{"compound": "Hf2FeZn", "space_group": "P4/mmm", "method": "DFT-r2SCAN", "volume [A^3/atom]": 16.9}
{"compound": "Mg8Ag2In", "space_group": "C2/m", "method": "DFT-r2SCAN", "volume [A^3/atom]": 22.0}
{"compound": "C13H4F5N", "space_group": "P-1", "experimental value": "volume 11.20 Å³/atom (296 K, diffraction)", "method": "r2SCAN+rVV10", "volume [A^3/atom]": 10.4}
{"compound": "CaY3Cu4", "space_group": "R-3m", "method": "DFT-r2SCAN", "volume [A^3/atom]": 20.9}
{"compound": "C11H6As2Fe3O9", "space_group": "Cmc21", "method": "r2SCAN+rVV10", "volume [A^3/atom]": 13.3}
{"compound": "SiH2ClF", "space_group": "Cmc21", "method": "r2SCAN+rVV10", "volume [A^3/atom]": 15.9}
{"compound": "Nb3C2", "space_group": "R-3c", "method": "DFT-r2SCAN", "volume [A^3/atom]": 13.0}
{"compound": "Cs2LiSrCl5", "space_group": "Cmc21", "method": "r2SCAN+rVV10", "volume [A^3/atom]": 32.3}
{"compound": "LiCl2F8", "space_group": "C2/c", "method": "r2SCAN+rVV10", "volume [A^3/atom]": 13.0}
{"compound": "Pd12Pt3In", "space_group": "P4/mmm", "method": "DFT-r2SCAN", "volume [A^3/atom]": 15.2}
{"compound": "(C2H6OS)(CH2Cl2)", "space_group": "P-1", "experimental value": "volume 12.30 Å³/atom (167 K, diffraction)", "method": "r2SCAN+rVV10", "volume [A^3/atom]": 11.4}
{"compound": "fluorite-type MnF2", "experimental value": "MnF2 (P42/mnm): volume 13.11 Å³/atom (diffraction)", "method": "r2SCAN+U", "volume [A^3/atom]": 11.5}